Simulation summary

monoclinic K₃MoO₅ (P2₁/c) by r²SCAN+U (remark: the magnetic order is undecided) → largest atomic moment 0.93 μB, magnetisation 0.07 T, lead of parallel spins over the best other order 0.0 meV per magnetic atom
cubic BaO (baria) (F4̄3m), Cs incorporated on the Ba sublattice (Cs_Ba) by the study of a defect (r²SCAN, against HSE06's band edges, with one trapped carrier's self-interaction removed) → defect's formation energy in mid-gap, under the growth that favours it 0.41 eV
orthorhombic BaPbS₂ (Amm2) by r²SCAN+rVV10 → calculated band gap 2.33 eV
Sb2O3 (P21/c), no spin by r²SCAN+rVV10 → volume 17.3 Å³ per atom [observed: Sb2O3 (Fd-3m): volume 17.34 Å³/atom (diffraction)]